{"compound": "tetragonal ZnIr4La2Ge3", "space_group": "P-4m2", "method": "r2SCAN meta-GGA", "formation enthalpy [eV per atom]": -0.8}
{"compound": "La3AgGa3Ge2", "space_group": "P-62m", "method": "r2SCAN meta-GGA", "occupation n_5d per La atom": 2.2, "mean energy of the filled lanthanum 5d states measured from the Fermi level [eV]": -2.37, "occupation n_4f per La atom": 0.2, "mean energy of the filled lanthanum 4f states measured from the Fermi level [eV]": -1.75, "occupation n_4d per Ag atom": 9.6, "mean energy of the filled silver 4d states measured from the Fermi level [eV]": -5.53}
{"compound": "monoclinic Sn2Zn2Sr", "space_group": "P2_1/m", "method": "r2SCAN meta-GGA", "density ρ [g/cm^3]": 6.23}
{"compound": "SmRhIn2", "space_group": "Cmcm", "method": "r2SCAN meta-GGA", "atomic volume [Å³/atom]": 22, "experiment": "volume 21.79 Å³/atom (diffraction)"}
{"compound": "Ba2InGe2", "space_group": "P4/mbm", "method": "r2SCAN meta-GGA", "free-carrier plasma energy without interband screening [eV]": 2.65, "minimum Drude plasma frequency over polarization directions [eV]": 2.13, "lowest plasmon excitation energy [eV]": 9.44, "plasmonic FOM (−Re ε/Im ε) at 633 nm": 0.10, "opaque-surface solar absorptance α_sol [%]": 48, "fraction of daylight transmitted by a 10-nm-thick film [%]": 30}
{"compound": "orthorhombic Ga4CoY", "space_group": "Pmma", "method": "r2SCAN meta-GGA", "plasma energy ħω_p [eV]": 2.36, "root mean square (RMS) electron velocity on the Fermi surface [×10⁵ m/s]": 3.67, "figure of merit ρ_0λ [×10⁻¹⁶ Ω m²]": 38.6, "lowest free-carrier plasma energy [eV]": 2.27, "max. plasma freq. [eV]": 2.47, "resistivity–mean free path product along the best axis [×10⁻¹⁶ Ω m²]": 31.3}
{"compound": "Ca2Pd3GeSi4", "space_group": "P-4m2", "method": "r2SCAN meta-GGA", "interband part of Im ε(ω) at a photon energy of 3 eV": 9.7, "interband part of Im ε(ω) at a photon energy of 5 eV": 6.9}
{"compound": "Cu2InF8", "space_group": "I422", "method": "r2SCAN meta-GGA", "reflectivity at 450 nm [%]": 8, "reflectivity at 550 nm [%]": 8, "reflectivity at 633 nm [%]": 8, "reflectivity at 650 nm [%]": 7}
{"compound": "orthorhombic RhNiSr2", "space_group": "Amm2", "method": "r2SCAN meta-GGA", "formation enthalpy [eV per atom]": -0.1}
{"compound": "trigonal LaCrP2O8", "space_group": "P-3", "method": "r²SCAN+U", "net magnetization [μB/atom]": 0.2}
{"compound": "cubic FeGe2 (iron digermanide)", "space_group": "Fm-3m", "method": "r2SCAN meta-GGA", "mean Bader effective charge Q_B of Fe [e]": 0.11, "mean Bader effective charge Q_B of Ge [e]": -0.06}
{"compound": "rhombohedral Ti4CaS8", "space_group": "R-3m", "method": "r2SCAN meta-GGA", "minimum titanium–sulfur bond distance d_min [Å]": 2.43, "minimum calcium–sulfur bond distance d_min [Å]": 2.78}